Benchmark for Nb5Si3 (I4/mcm)

Melting point
- calculated, PET-MAD corrected by r²SCAN, by thermodynamic integration: 2724 K
- experiment: 2480 °C, or 2753 K (β)
- experiment: 2793 K

Density
- calculated, r²SCAN+rVV10: 7.11 g/cm³
- calculated, DFT (r2SCAN): 7.07 g/cm³
- calculated, DFT (LDA): 7.33 g/cm³
- calculated, DFT (PBEsol): 7.2 g/cm³
- calculated, DFT (PBE): 7.027 g/cm³
- experiment: 7.09 g/cm³ (α, tetragonal, X-ray)
- experiment: 7.19 g/cm³ (β, X-ray)
- experiment: 7.13 g/cm³ (α, X-ray)

Lattice constant a
- calculated, HSE06+D3: 6.462 Å
- calculated, r²SCAN0: 6.543 Å
- calculated, RPBE: 6.632 Å
- calculated, AM05: 6.54 Å
- calculated, DFT (r2SCAN): 6.586 Å
- calculated, r²SCAN+rVV10: 6.574 Å
- calculated, hybrid DFT (HSE06): 6.552 Å
- calculated, BLYP: 6.683 Å
- calculated, DFT (PBEsol): 6.548 Å
- calculated, DFT (LDA): 6.512 Å
- calculated, HSEsol: 6.517 Å
- calculated, PBE0: 6.548 Å
- calculated, DFT (PBE): 6.598 Å
- calculated, OFR2: 6.565 Å
- experiment: 10.08 Å (β (T1))
- experiment: 6.57 Å (tetragonal)